DFT results

1. copper lead tin sulfide (Cu₂PbSnS₅) in P3m1: rev-vdW-DF2 DOS within ~0.2 eV of EF 0.703 states/eV per atom
2. LiAg3I4 in C2/m: PBE ΔEf -0.53 eV atom⁻¹
3. cesium barium bromide (Cs₄BaBr₆) in R-3c, +2.4% uniaxial strain along [11-20]: PBE (remark: doubtful) directionally averaged hole effective mass (harmonic mean) 2.201 mₑ
4. CsCl-type MnNi, +2.4% biaxial strain in the (110) plane: PET-OMat-S (machine-learned potential) (remark: not the ground state) average volume per atom 12.7 A^3/atom; vs lab value: unstrained MnNi (Pm-3m): volume 13.23 Å³/atom (diffraction)
5. Hf3ZrS5Se3 in Cm, -0.5% biaxial strain in the (100) plane: PBE+D3(BJ) (remark: doubtful) CBM effective mass 0.48 mₑ
6. NiVO3F2 in Cmcm: r2SCAN net magnetic moment μ 0.43 Bohr magnetons per atom
7. AlB₅P₆ in Amm2, at 2 GPa: r²SCAN+rVV10 DOS within ~0.4 eV of EF 0.049 states/eV per atom
8. Ge₃Si₃N₈ in R3, -3.6% biaxial strain in the (0001) plane: PBEsol calculated lowest direct bandgap 3.228 eV
9. B4 zinc oxide, -1% uniaxial strain along [1-100]: SevenNet-l3i5 (machine-learned potential) lowest zone-centre optic mode frequency (negative when imaginary) 90.06 cm⁻¹
10. lead tin titanium oxide (Pb₃SnTi₂O₉) in Cmmm: PBEsol+U average volume per atom 12.8 A^3/atom
11. Sr₃SiS in P3m1, at 2 GPa: PBE average volume per atom 31.7 A^3/atom
12. gallium aluminum antimonide (Ga₂AlSb₃) in Pm, +2% uniaxial strain along [001]: PBEsol strain energy per atom 3.048 meV/atom, σ (uniaxial, tension positive) 1.790 GPa
13. intermetallic TaTiWMo in Pmmn, -3% uniaxial strain along [100]: PBEsol DOS within ~0.2 eV of EF 1.001 states/eV per atom, strain energy per atom 11.20 meV/atom, σ (uniaxial, tension positive) -7.452 GPa
14. BiSb₃SeTe₅ in R3m, +1.5% uniaxial strain along [1-100]: PBE+D3(BJ) a-axis length 4.305 angstrom, c 58.84 angstrom, ρ 6.877 g/cm3, mean NN distance 3.012 angstrom, smallest first-neighbour distance of antimony 2.849 angstrom, longest Sb–neighbour distance in the first coordination sphere 3.179 angstrom
15. scandium aluminate (ScAlO₃) in R3c: WC average volume per atom 9.8 A^3/atom; vs lab value: ScAlO3 (Pnma): volume 9.30 Å³/atom (293 K, diffraction)
16. lead bismuth tantalum oxide (Pb₂BiTaO₆) in P4/mmm: vdW-DF-C09 (remark: doubtful) DOS within ~0.2 eV of EF 0.168 states/eV per atom